DFT results

Calculations on AlFeGe (No. 62) with GGA-PBEsol yield a Voigt-Reuss-Hill Poisson ratio ν$_{VRH}$ of 0.272, a longitudinal sound speed in the polycrystalline material of 6.271 km/s, a v$_t$ (polycrystal) of 3.511 km/s and a Debye temperature (elastic) of 495.8 K. With GGA-PBEsol, we obtain for NiPd$_2$Mn (No. 123) (remark: not the ground state) a Voigt-Reuss-Hill Poisson ratio ν$_{VRH}$ of 0.346, a longitudinal sound speed in the polycrystalline material of 5.014 km/s, a v$_t$ (polycrystal) of 2.433 km/s and a Debye temperature (elastic) of 342.5 K. Calculations on silicon tetrafluoride (No. 217) with DFT-LDA yield a Voigt-Reuss-Hill Poisson ratio ν$_{VRH}$ of 0.303. Calculations on Co$_6$TaTi (No. 225) with vdW-DF2 yield a Voigt-Reuss-Hill Poisson ratio ν$_{VRH}$ of 0.271, a longitudinal sound speed in the polycrystalline material of 5.921 km/s, a v$_t$ (polycrystal) of 3.318 km/s and a Debye temperature (elastic) of 474.2 K. Calculations on Pt$_3$V (No. 194) with r²SCAN yield a Voigt-Reuss-Hill Poisson ratio ν$_{VRH}$ of 0.355, a longitudinal sound speed in the polycrystalline material of 4.551 km/s, a v$_t$ (polycrystal) of 2.160 km/s and a Debye temperature (elastic) of 295.2 K. Calculations on Pd$_3$W (No. 223) with r²SCAN yield a Voigt-Reuss-Hill Poisson ratio ν$_{VRH}$ of 0.368, a longitudinal sound speed in the polycrystalline material of 4.921 km/s, a v$_t$ (polycrystal) of 2.250 km/s and a Debye temperature (elastic) of 305.5 K. With GGA-PBEsol, we obtain for Ba$_2$NaO$_6$Br (No. 225) a Voigt-Reuss-Hill Poisson ratio ν$_{VRH}$ of 0.258, a longitudinal sound speed in the polycrystalline material of 5.249 km/s, a v$_t$ (polycrystal) of 2.999 km/s and a Debye temperature (elastic) of 416.2 K. With r²SCAN, we obtain for MgSnCl6 (R-3) (remark: doubtful: two programs disagree under PBEsol) a Voigt-Reuss-Hill Poisson ratio ν$_{VRH}$ of 0.213. Calculations on RuNbLiSi (No. 216) with SG4 yield a Voigt-Reuss-Hill Poisson ratio ν$_{VRH}$ of 0.286, a longitudinal sound speed in the polycrystalline material of 6.763 km/s, a v$_t$ (polycrystal) of 3.702 km/s and a Debye temperature (elastic) of 517.7 K. Calculations on zinc blende strontium oxide with B3PW91 (remark: doubtful) yield a Voigt-Reuss-Hill Poisson ratio ν$_{VRH}$ of 0.382 and a longitudinal sound speed in the polycrystalline material of 4.669 km/s. Measurements on SrO (Fm-3m) find a Poisson's ratio of 0.235 (isotropic average of measured elastic constants) and a longitudinal speed of sound of 5.761 km/s (240 K, Hill average of single-crystal elastic constants). Calculations on ScAgLiAl (F-43m) with GGA-PBEsol yield a Voigt-Reuss-Hill Poisson ratio ν$_{VRH}$ of 0.231, a longitudinal sound speed in the polycrystalline material of 5.728 km/s, a v$_t$ (polycrystal) of 3.386 km/s and a Debye temperature (elastic) of 438.9 K. Calculations on CaSiS3 (Pm-3m) with HISS yield a Voigt-Reuss-Hill Poisson ratio ν$_{VRH}$ of 0.269, a longitudinal sound speed in the polycrystalline material of 7.197 km/s, a v$_t$ (polycrystal) of 4.047 km/s and a Debye temperature (elastic) of 502.5 K.